DFT results

[DFT-PBEsol] MgSc2Se2Te2 (C2): bulk modulus = 20 GPa
[DD-r2SCANH] BiAlF6 (R-3): calculated VBM–CBM gap = 9.4 eV
[DFT-r2SCAN] Co2BiSbO6 (R-3), spin polarization neglected: density of electronic states g(E) within roughly 0.2 eV on either side of the Fermi level = 0.598 states/eV per atom, E − E(FM start) = 650.8 meV per Co atom
[MGGAC] SnGeO2 (Pc): strong-absorption onset (α = 10 μm⁻¹) = 3.371 eV, spectral reflectance at 589 nm = 19.25 %, index of refraction at 589 nm = 2.564, imaginary part of the refractive index at 589 nm = 0.000, index of refraction at 193 nm = 1.704, imaginary part of the refractive index at 193 nm = 1.206
[DFT-HSE06] SrCu3Ge4O12 (Im-3), under biaxial strain of -1% in the (001) plane: net magnetization = 0.1 μB per atom
[DFT-r2SCAN] YPt2Ge2 (P4/nmm): a = 4.279 Å, length of lattice vector c = 10.06 Å, calculated density = 11.25 g/cm3, mean nearest-neighbor separation = 2.621 Å
[DFT-PBEsol] PaAsSe (P4/nmm): lowest q = 0 optical phonon frequency ν_opt (minus sign if imaginary) = 60.66 cm⁻¹
[MACE-MPA-0 (machine-learned potential)] YTiGe (P4/nmm): atomic volume = 21 Å³ per atom [measured: volume = 20.85 Å³/atom (diffraction)]